Computed values

## ZrSnSe4, sheet, -1.5% biaxial strain in its plane
GGA-PBEsol results
strain energy: 4.579 meV atom⁻¹
mean in-plane stress (σ_xx + σ_yy)/2 (negative in compression): -1.200 N/m

## MgPbBi2 [P4/mmm, No. 123], +1.2% biaxial strain parallel to (001)
GGA-PBEsol results
lattice parameter a: 4.072 Å
cell length c: 6.894 Å
mass density: 9.436 g/cm3
average distance from each atom to its closest neighbor: 3.268 Å
distance from lead to the closest atom in its first coordination shell: 3.427 Å
first-shell Pb bond distance (max.): 3.447 Å

## In4Te2SeS [P3m1, No. 156], +3% biaxial strain parallel to (0001)
PBE+D3(BJ) results
mean atomic volume: 33 Å^3/atom

## Na2CuClBr2 [P3m1]
r2SCAN+D3(BJ) results
calculated minimum vertical band gap: 2.109 eV

## Sb2Te3 [R-3m], at 4 GPa
PET-MAD-S 1.6+D3(BJ) (machine-learned potential) results
mean atomic volume: 30 Å^3/atom
experiment: Sb2Te3 (R-3m) at ambient pressure: volume = 31.24 Å³/atom (diffraction)

## SnSc2Te4, 2D form
PET-OMat-S (machine-learned potential) results
lowest Γ-point phonon frequency excluding acoustic modes (imaginary reported as negative): 33.42 cm^-1

## Pb7GeO8 [Cm], +2% biaxial strain in the (001) plane, other dimensions held
rev-vdW-DF2 results
calculated VBM–CBM gap: 1.1 eV

## YLuAl2O6 [P-3m1, No. 164], +2% biaxial strain parallel to (10-10)
r²SCAN results
directionally averaged hole effective mass (harmonic mean): 1.296 m_e
strain energy: 8.091 meV atom⁻¹
average in-plane normal stress (+ tensile, − compressive): 5.814 GPa